When tetragonal TlGaTe2 (thallium gallium telluride) (I4/mcm, No. 140) (temperature: 300, grain: 20, mass of: Tl, mass: 23.0) is calculated with Boltzmann equation in r2SCAN, with Tl's mass set to 23, the average phonon linewidth-to-frequency ratio at 300 K from the r2SCAN Boltzmann transport equation with the mass of one element modified is 17.05 %.
When orthorhombic PbAl4O7 (lead aluminum oxide) (Pmn21, No. 31) is calculated with Boltzmann equation in the hybrid HSE06, the coherence fraction κC/κL at 300 K (HSE06, BTE) is 8.53 %, the mean ratio of phonon linewidth to phonon frequency at 300 K from the Boltzmann equation with HSE06 force constants is 1.43 % and the orientationally averaged κph at T = 300 K from the BTE with HSE06 force constants is 4.34 W/m-K.
We ran r2SCAN0 on monoclinic ScGaO3 (scandium gallium oxide) (C2/m, No. 12) and found that its atomic volume is 11.6 Å^3/atom.
We ran r2SCAN meta-GGA on tetragonal Ti4CN3 (I4/mmm, No. 139) and found that its incompressibility is 287 GPa.
When SrSc2O2 (I4/mmm) is calculated with r2SCAN+rVV10, the formation energy per atom is -2.45 eV atom⁻¹.
When Au5Sn4Sb (R-3m) is calculated with r2SCAN meta-GGA, the net magnetization is 0.00 μ_B/atom.
When orthorhombic SiAs2 (Pbam, No. 55) is calculated with r2SCAN+D4, the shear modulus is 17 GPa and the tensile modulus is 41 GPa.
We ran HSE06 hybrid DFT on trigonal Cu2BaGeSe4 (P3121, No. 152) and found that its computed band gap is 1.60 eV. Experimentally, it has an optical gap of 1.91 eV (at an unstated temperature).